{"formula": "LiSc2CCl2", "sg": "P-3m1", "xc": "r²SCAN", "volume per atom [Å^3/atom]": 16}
{"formula": "Cu₆Ga₄S₉", "sg": "P1, No. 1", "xc": "r²SCAN", "volume per atom [Å^3/atom]": 18}
{"formula": "KLi₅Nb₆O₁₂", "sg": "P31m, No. 157", "xc": "r²SCAN", "volume per atom [Å^3/atom]": 10}
{"formula": "zinc sulfate", "sg": "I4̄, No. 82", "xc": "r²SCAN", "volume per atom [Å^3/atom]": 15, "experiment": "ZnSO4 (Pnma): volume 11.48 Å³/atom (diffraction)"}
{"formula": "InSnF₃", "sg": "P4/nmm, No. 129", "xc": "optB86b-vdW", "volume per atom [Å^3/atom]": 19}
{"formula": "Ba₂CuO₂Br", "sg": "Pmmn, No. 59", "xc": "r2SCAN+rVV10", "volume per atom [Å^3/atom]": 25, "experiment": "Ba2CuO2Br (R-3m): volume 25.94 Å³/atom (diffraction)"}
{"formula": "zinc-blende aluminum antimonide", "xc": "HSE06+D3", "volume per atom [Å^3/atom]": 28, "experiment": "volume 28.86 Å³/atom (diffraction)"}
{"formula": "Sc2Rh5B2Sb", "sg": "P4/mbm", "xc": "PBEsol", "volume per atom [Å^3/atom]": 14}
{"formula": "CaHgO₂", "sg": "R3̄m, No. 166", "xc": "PBE0", "volume per atom [Å^3/atom]": 17}
{"formula": "pyrochlore lutetium pyrogermanate", "sg": "Fd3̄m, No. 227", "xc": "LDA", "volume per atom [Å^3/atom]": 10, "experiment": "Lu2Ge2O7 (P41212): volume 12.57 Å³/atom (diffraction)"}
{"formula": "UMoO6", "sg": "P-1", "xc": "r2SCAN+rVV10", "volume per atom [Å^3/atom]": 14, "experiment": "UMoO6 (P21/c): volume 16.21 Å³/atom (diffraction)"}
{"formula": "AcInSi", "sg": "Imma, No. 74", "xc": "r²SCAN", "volume per atom [Å^3/atom]": 28}
{"formula": "GaAl₃As₄", "sg": "P3m1, No. 156", "xc": "HSE06+D3", "volume per atom [Å^3/atom]": 22}
{"formula": "ThRuSn", "sg": "Pnma, No. 62", "xc": "r²SCAN", "volume per atom [Å^3/atom]": 23}
{"formula": "copper aluminum disulfide", "sg": "Cmmm, No. 65", "xc": "HSE06+D3", "volume per atom [Å^3/atom]": 19, "experiment": "CuAlS2 (I-42d): volume 18.57 Å³/atom (diffraction)"}
{"formula": "Hf₃Mo₂C₄", "sg": "C2/m, No. 12", "xc": "r²SCAN", "volume per atom [Å^3/atom]": 13}